Ti2InN (P63/mmc): calculated and measured properties

Superconducting temperature
- calculated, anisotropic Eliashberg theory in r2SCAN: 1.9 K
- calculated, r2SCAN, by Allen and Dynes formula: 1.2 K
- calculated, isotropic Eliashberg theory in r2SCAN: 1 K
- calculated, DFT-r2SCAN: 1 K
- calculated, r2SCAN, by McMillan's formula: 1.2 K
- calculated, anisotropic Eliashberg theory in PBEsol: 1.3 K
- calculated, isotropic Eliashberg theory in PBEsol: 0.5 K
- measured: 7.3 K (Cr2AlC type, polycrystal, resistivity)
- measured: 7.5 K

Lattice constant a
- calculated, DFT-PBE: 3.092 Å
- calculated, DFT-PBEsol: 3.053 Å
- calculated, DFT (LDA): 3.028 Å
- calculated, DFT-r2SCAN: 3.073 Å
- measured: 3.07 Å (hexagonal)
- measured: 3.077 Å (powder, X-ray diffraction)

Band gap
- calculated, DFT (LDA): 0.00 eV
- calculated, PBEsol+DMFT: 0.00 eV
- calculated, r2SCAN-L: 0.00 eV
- calculated, MS2: 0.00 eV
- calculated, HSEsol: 0.00 eV
- calculated, DFT-r2SCAN: 0.00 eV
- calculated, DFT-HSE06: 0.00 eV
- calculated, DFT-PBE: 0.00 eV
- calculated, LAK: 0.00 eV
- calculated, rev-vdW-DF2: 0.00 eV
- calculated, OFR2: 0.00 eV
- calculated, WC: 0.00 eV
- calculated, v2-sregTM: 0.00 eV
- calculated, DFT-PBEsol: 0.00 eV
- measured: 0 eV (Cr2AlC type, a metal, no gap)

Lattice constant c
- calculated, DFT (LDA): 13.74 Å
- calculated, DFT-PBE: 14.05 Å
- calculated, DFT-PBEsol: 13.89 Å
- calculated, DFT-r2SCAN: 14.03 Å
- measured: 13.97 Å (hexagonal)
- measured: 14.021 Å (powder, X-ray diffraction)
- measured: 13.975 Å (powder XRD)

Density
- calculated, DFT-HSE06: 6.6 g/cm³
- calculated, DFT-r2SCAN: 6.52 g/cm³
- calculated, DFT (LDA): 6.837 g/cm³
- calculated, DFT-PBE: 6.41 g/cm³
- calculated, DFT-PBEsol: 6.652 g/cm³
- calculated, r2SCAN+rVV10: 6.58 g/cm³
- measured: 6.54 g/cm³ (hexagonal, X-ray density)